{"compound": "orthorhombic TiTa", "space_group": "No. 65", "system": "-2.4% uniaxial strain along [100], other dimensions held", "method": "PBEsol", "density of states at the Fermi level [states/eV per atom]": 1.635, "mean Fermi velocity [10⁵ m/s]": 3.862, "energy relative to the unstrained cell [meV/atom]": 6.195, "uniaxial stress, positive in tension [GPa]": -5.226}
{"compound": "tetragonal Fe2CoPd", "space_group": "No. 123", "system": "on the lattice of Fe2CoNi", "method": "rVV10", "density of states at the Fermi level [states/eV per atom]": 1.167, "mean Fermi velocity [10⁵ m/s]": 2.430, "spin polarisation near the Fermi level [%]": -75.44, "largest spin moment on one atom [μB]": 2.621}
{"compound": "cubic Pd4C", "space_group": "No. 221", "method": "r²SCAN", "density of states at the Fermi level [states/eV per atom]": 0.678}
{"compound": "trigonal AlGa3N2P2", "space_group": "No. 156", "system": "+0.8% biaxial strain in the (0001) plane", "method": "PBEsol", "density of states at the Fermi level [states/eV per atom]": 0.104, "energy relative to the unstrained cell [meV/atom]": 1.351, "mean in-plane stress, positive in tension [GPa]": 1.709}
{"compound": "Pd3PtGe2Sn2", "space_group": "Pm", "method": "PBEsol", "density of states at the Fermi level [states/eV per atom]": 0.238}
{"compound": "Cu3Au-type MnNi3", "method": "r²SCAN", "density of states at the Fermi level [states/eV per atom]": 0.420, "mean Fermi velocity [10⁵ m/s]": 4.636, "spin polarisation near the Fermi level [%]": -23.19, "largest spin moment on one atom [μB]": 3.468, "expt.": "ordered moment 3.5 μB (for Mn, neutron diffraction)"}
{"compound": "ZrTaCu2", "space_group": "Pmma", "method": "PBE", "density of states at the Fermi level [states/eV per atom]": 1.075}
{"compound": "Co", "space_group": "Fm-3m", "method": "LDA (VWN)", "density of states at the Fermi level [states/eV per atom]": 1.207, "mean Fermi velocity [10⁵ m/s]": 3.703, "spin polarisation near the Fermi level [%]": -73.77, "largest spin moment on one atom [μB]": 1.596, "expt.": "Co (cubic close-packed (fcc), nanocrystalline, Fm-3m): ordered moment 1.8 μB (film, 21.6 nm, for Co, 300 K, SQUID magnetometry)"}
{"compound": "orthorhombic Mo2IrCu", "space_group": "No. 25", "system": "at 8 GPa", "method": "PBEsol", "density of states at the Fermi level [states/eV per atom]": 0.671, "mean Fermi velocity [10⁵ m/s]": 4.076}
{"compound": "NbPt2Se3S3", "system": "sheet", "method": "LDA", "density of states at the Fermi level [states/eV per atom]": 0.361}
{"compound": "NiZnSn2", "space_group": "P-3m1", "system": "-3% biaxial strain in the (0001) plane, other dimensions held", "method": "PBE", "density of states at the Fermi level [states/eV per atom]": 0.393, "mean Fermi velocity [10⁵ m/s]": 8.822, "mean in-plane stress, positive in tension [GPa]": -6.312}
{"compound": "L11 NiCu", "space_group": "R-3m", "method": "LDA", "density of states at the Fermi level [states/eV per atom]": 0.738, "mean Fermi velocity [10⁵ m/s]": 4.037}